First-principles data

Q: What does MACE-MPA-0 (machine-learned potential) give for K2TaNbO6 (Pmm2)?
A: The mean atomic volume is 13 Å3/atom.

Q: What does PBEsol give for MoZrN2 (P4/mmm, #123)?
A: The mass per unit volume is 8.253 g cm⁻³, the average nearest-neighbor distance is 2.210 Å, the a is 3.125 Å, the lattice parameter c is 4.434 Å and the mean distance d_avg of the 6 nearest atoms from the Mo site is 2.212 Å.

Task: estimate the r2SCAN result for ordered Hf0.5Zr0.5O2 (I-4m2, #119).
Answer: formation energy per atom -3.7 eV/atom

Q: What does PBEsol give for Hf8C3N3 (C2/m) (C2/m order with 33% unlike pairs)?
A: The mean atomic volume is 13 Å3/atom.

Q: What does HSE06@PBE give for InGaAl2P4 (Pm, #6)?
A: The calculated band gap is 2.1 eV.

Task: estimate the LDA result for ordered In0.625Ga0.375S (P3m1, #156).
Answer: hole effective mass (harmonic mean over directions) 0.274 m₀

Task: estimate the LDA result for CoZnO2 (R-3m) (started as R-3m).
Answer: magnetic moment per atom 0.8 μB/atom

Task: estimate the PBE result for orthorhombic KNbO3 (-2% strain applied along the [100] axis).
Answer: mean atomic volume 13 Å3/atom
In experiments on unstrained KNbO3 (Amm2), the volume is 12.94 Å³/atom (diffraction).

Q: What does MACE-MPA-0+D3(BJ) (machine-learned potential) give for SiGe3N4O2 (P1, #1) (-1.6% strain applied along the [010] axis)?
A: The E_strain is 1.465 meV per atom and the applied uniaxial stress (σ > 0 for tension) is -2.225 GPa.

Task: estimate the WC result for Ca2GaPb (Amm2, #38).
Answer: mean density of states in a window of roughly ±0.2 eV centred on EF 0.332 states/eV per atom and Fermi velocity averaged over the Fermi surface 4.358 10⁵ m/s

Q: What does r2SCAN give for RbFeRhF6 (Imma)?
A: The highest spin magnetic moment among all atomic sites is 3.790 μB.

Q: What does PBEsol give for IrCo6 (Cmcm)?
A: The spin polarization ratio near the Fermi energy is -40.62 % and the highest spin magnetic moment among all atomic sites is 1.735 μB.

Task: estimate the MACE-MPA-0 (machine-learned potential) result for MgZnW2O8 (P2, #3) (-1% (001) biaxial strain).
Answer: E_strain 1.653 meV per atom and mean in-plane normal stress in the tension-positive convention -2.379 GPa

Q: What does r2SCAN give for SnTi3CGe3 (Cm)?
A: The mean atomic volume is 17 Å3/atom.

Task: estimate the r2SCAN+rVV10 result for h-BN.
Answer: mean atomic volume 9 Å3/atom
In experiments on BN (P63/mmc), the volume is 9.04 Å³/atom (diffraction).

Q: What does PBEsol give for ordered Sn0.125Si0.875 (Amm2, #38) (remark: doubtful: the gap is so narrow that the bands may be crossed or inverted)?
A: The calculated band gap is 0.1 eV.

Q: What does PBE+D3(BJ) give for TaWS2Se2 (P-6m2, #187)?
A: The c-axis resistivity–mean free path product is 349.7 10⁻¹⁶ Ω m².

Q: What does PBE give for ordered AlP0.75As0.25 (Amm2, #38)?
A: The minimum optical phonon frequency ω_min at the Γ point (imaginary modes negative) is 87.06 cm^-1.

Task: estimate the PBEsol result for Sr2ZrSnO6 (P4/m, #83) (ε_biax = +1% in the (110) plane, all other strains zero).
Answer: electron effective mass 0.44 m₀

Q: What does rigid-ion Morse (force field) give for anatase TiO2 (I41/amd) (-2% uniaxial strain along [001]) (remark: without LO-TO splitting)?
A: The highest Γ-point phonon frequency is 771 cm^-1.
In experiments on unstrained TiO2 (anatase, I41/amd), the highest zone-centre phonon is 639 cm⁻¹ (powder, Raman).

Task: estimate the LDA result for a sheet of GaBCO (lattice parameters set to AlBCO values) (remark: doubtful).
Answer: electron affinity 5.3 eV

Task: estimate the PET-MAD-S 1.6 (machine-learned potential) result for Hg3Se2Te (P3m1, #156).
Answer: formation energy per atom -0.2 eV/atom

Q: What does PBE give for Hf3ZrO8 (I-42m)?
A: The mass per unit volume is 9.238 g cm⁻³ and the average nearest-neighbor distance is 2.064 Å.

Q: What does GFN1-xTB (tight binding) give for ordered Ge0.875Si0.125 (R3, #146) (strained +2.25% in shear between [0001] and [1-100])?
A: The mean density of states in a window of roughly ±0.2 eV centred on EF is 0.144 states/eV per atom, the E_strain is 1.390 meV per atom and the σ_shear is 0.895 GPa.

Q: What does HSE06 give for cubic SrRuO3 (Pm-3m, #221) (at p = 12 GPa) (remark: not the ground state)?
A: The calculated band gap is 0.0 eV.
Experiment gives SrRuO3 (Pnma) at ambient pressure a band gap of 0 eV (a metal, no gap).

Task: estimate the LDA result for GeTi3Se8 (P-4m2, #115) (at p = 1 GPa).
Answer: mean density of states in a window of roughly ±0.4 eV centred on EF 0.438 states/eV per atom

Task: estimate the PET-MAD-S 1.6+D3(BJ) (machine-learned potential) result for In2AlP2As (Cm, #8) (+2% strain applied along the [010] axis).
Answer: mean atomic volume 24 Å3/atom

Task: estimate the B3PW91 result for AlSb (F-43m) (-3% biaxial strain in the (001) plane).
Answer: calculated band gap 1.9 eV
Measurements on unstrained AlSb (sphalerite, F-43m) find a band gap of 1.6 eV (298 K).

Task: estimate the PBE result for AgCo7O8 (R-3m).
Answer: highest spin magnetic moment among all atomic sites 2.387 μB

Q: What does PBE give for In2GaAl4P7 (Imm2, #44) (+0.5% (001) biaxial strain)?
A: The electron effective mass is 0.40 m₀.

Q: What does r2SCAN+D3(BJ) give for NbF5 (I4/m, #87) (remark: doubtful)?
A: The hole effective mass (harmonic mean over directions) is 7.886 m₀.

Task: estimate the PBEsol+D3(BJ) result for anti-La2O3-type Mg3Sb2 (+1% (11-20) biaxial strain).
Answer: mean atomic volume 25 Å3/atom
In the lab, unstrained Mg3Sb2 (P-3m1) shows a volume of 26.18 Å³/atom (diffraction).